First-principles data

Mn2O4H (space group Pm, monoclinic) / r2SCAN+U / average volume per atom 10.2 Å3/atom
sodium silver arsenide Na2AgAs (space group Cmcm, orthorhombic) / HSEsol / average volume per atom 22.5 Å3/atom [experimental value: Na2AgAs (C2221): volume 22.60 Å³/atom (diffraction)]
sodium mercury oxide Na2HgO2 (space group I4/mmm, tetragonal) / r2SCAN+rVV10 / average volume per atom 14.9 Å3/atom [experimental value: volume 15.58 Å³/atom (diffraction)]
trigonal GeSb2Te4 / optB86b-vdW / average volume per atom 31.0 Å3/atom